Calculated properties

CdHfIn2O6 in P-6m2 by r²SCAN -> reflectance (589 nm) 11.97 %, n at 589 nm 2.045, absorption index k at 589 nm 0.143, n at 193 nm 2.090, absorption index k at 193 nm 0.744
Al2Cu4NiTi in Pmmm, (010) plane strained biaxially by +1% by r²SCAN -> unit-cell edge length a 3.498 angstrom, b lattice parameter 5.276 angstrom, unit cell dimension c 5.559 angstrom, mass density 6.712 g cm⁻³, average nearest-neighbor distance 2.576 angstrom, distance from copper to the closest atom in its first coordination shell 2.557 angstrom
willemite-type GeO4Zn2 by HSE06 (remark: without LO-TO splitting) -> highest-frequency Γ mode without LO–TO splitting 808 cm-1; vs expt.: highest zone-centre phonon 802 cm⁻¹ (micro-Raman)
Sc2NbSbO8 in Cmmm, on the lattice of Sc2BiSbO8 by PBEsol -> polycrystalline transverse sound velocity 4.237 km s⁻¹, elastic Debye temperature θD 606.1 K
Au2Si2U in I4/mmm by SevenNet-l3i5 (machine-learned potential) -> volume per atom 18.6 Å3/atom
AuK2Rb3Sb2 in R-3m by LDA (remark: doubtful: it includes the strain energy of another functional's geometry) -> formation energy from the elements -0.53 eV per atom
Hg2RbScTe4 in I222 by GW (G₀W₀@PBEsol) -> computed E_gap 2.32 eV
C2H6Hg in P21/c, sheared by +2.25% between the [001] and [010] axes by rVV10 (remark: doubtful) -> hole eff. mass (directional harmonic avg.) 1.944 m_e